DFT (PBEsol) gives Al5InAs2P4 (space group P1) an average bond length from As to its 4 closest atoms of 2.485 Å.
optB88-vdW predicts that monoclinic Pt$_{2}$SSe$_{3}$ (space group Pm) has an average volume per atom of 21 Å³/atom.
hybrid DFT (HSE06) predicts that AgCl4In (space group C2/m) has a calculated min. direct gap of 3.321 eV.
DFT (PBEsol) predicts that Zn3CdO4 (space group Pm-3m) (remark: doubtful) has a DOS near E$_{F}$ (about ±0.4 eV) of 0.035 states/eV per atom.
DFT (r2SCAN) gives the Al$_{Ge}$ defect (site 1 of 3) in monoclinic Ge$_{3}$Si$_{3}$N$_{8}$ (space group Cc) (on 1 of 6 sublattice sites) (remark: doubtful: it includes the strain energy of another functional's geometry) a substitution energy E$_{sub}$ of -1.2 eV.
PW91 gives the Sb$_{Sn}$ defect in cubic SnC$_{7}$ (space group P-43m) (on 1 of 4 sublattice sites) (remark: doubtful: it includes the strain energy of another functional's geometry) a substitution energy E$_{sub}$ of 1.3 eV.
DFT-LDA gives a nanosheet of rhombohedral Sb$_{2}$Se$_{2}$Te (space group R-3m) (2-layer-thick film) an ionization potential (IP) of 5.4 eV.
SevenNet-0 (machine-learned potential) predicts that a neutral N vacancy (next to 4 Sn) in GeSn5N8 (space group F-43m) (28-atom cell, from the pure elements) has a formation enthalpy of 0.9 eV.
rev-vdW-DF2 gives a nanosheet of TlF-I (2-layer-thick film) a mean nearest-neighbor separation of 2.468 Å, a vertical distance between the top and bottom atoms of 9.381 Å and a mean spacing of neighbouring layers of 6.216 Å.
PBE+D3 gives a film with its surfaces parallel to the (11-20) planes of InGaAlAs$_{3}$ (slab thickness of about 8 Å, surface indexed in the ordered cell) an ionization potential (IP) of 5.1 eV.
WC predicts that a neutral C-on-Ge antisite (3-fold site) in SnSi4C3Ge2 (space group Cm) (30-atom cell) has a DOS near E$_{F}$ (about ±0.4 eV) of 0.115 states/eV per atom.
As measured, InAs (F-43m) has an ionisation energy of 5.3 eV (photoemission threshold). DFT (PBE) predicts that a (10-10)-oriented wurtzite InAs surface (space group P6$_{3}$mc) (slab thickness = 3.7 Å) has an ionization potential (IP) of 5.0 eV.
r²SCAN+rVV10 predicts that the P$_{O}$ defect in α-SnO (space group P4/nmm) (on 1 of 16 sublattice sites) has a substitution energy E$_{sub}$ of 5.2 eV.
DFT (PBEsol) predicts that a (10-10)-oriented wurtzite ZnTe surface (slab thickness = 14.8 Å) has a mean nearest-neighbor separation of 2.595 Å, a geometric slab thickness excluding atomic radii of 12.85 Å and a minimum distance between any two atoms of 2.520 Å.
As measured, bulk ZrO2 (monoclinic, P21/c) has a smallest direct gap of 5.3 eV (electron energy loss spectroscopy). hybrid DFT (HSE06) gives a (010)-oriented m-ZrO$_{2}$ surface (slab thickness = 5.2 Å) (remark: doubtful: the cell's symmetry or starting geometry may have kept it from a lower structure) a calculated min. direct gap of 3.267 eV.
DFT (r2SCAN) gives a (11-20)-oriented hexagonal SnGe surface (space group P6$_{3}$/mmc) (slab thickness = 6.2 Å) a calculated band gap of 0.0 eV.
PW91 gives a (100)-oriented orthorhombic Co$_{2}$Pd surface (space group Immm) (slab thickness = 6.5 Å) a net magnetic moment μ of 1.4 Bohr magnetons per atom.
rev-vdW-DF2 gives a nanosheet of brucite-type H$_{2}$FeO$_{2}$ (2-layer-thick film) a net magnetic moment μ of 0.8 Bohr magnetons per atom.
HSE03 gives the Va$_{Si}^{0}$ defect (site 1 of 3) in monoclinic SnGe$_{2}$Si$_{3}$N$_{8}$ (space group Pm) (28-atom simulation cell) a calculated width of the largest electronic gap close to E$_{F}$ of 0.665 eV and a calculated HOMO-LUMO energy gap ΔE$_{HL}$ of 0.665 eV.
MACE-MPA-0+D3(BJ) (machine-learned potential) gives trigonal Mg$_{2}$VBr$_{6}$ (space group P-31m) an E$_{f}$ of -1.5 eV/atom.
DFT (PBEsol) gives the Al$_{Ge}$ defect in rhombohedral GeSb$_{2}$Te$_{4}$ (space group R-3m) (on 1 of 4 sublattice sites) a unit cell dimension a of 4.255 Å, a length of lattice vector c of 38.59 Å, an average distance from the dopant site to its 6 nearest neighbors of 2.851 Å and a relative change in volume per atom of -0.142 %.
r²SCAN+D4 predicts that the Au$_{Zn}^{0}$ defect in cubic AuLiZn$_{2}$ (space group Fm-3m) (32-atom simulation cell) has a DOS near E$_{F}$ (about ±0.4 eV) of 0.254 states/eV per atom.
DFT (PBE) gives K3NaSe2 (space group P-4m2) an average volume per atom of 36 Å³/atom.
revPBE gives a (001) slab of osbornite (TiN) (slab thickness = 6.4 Å) a DOS near E$_{F}$ (about ±0.2 eV) of 0.400 states/eV per atom.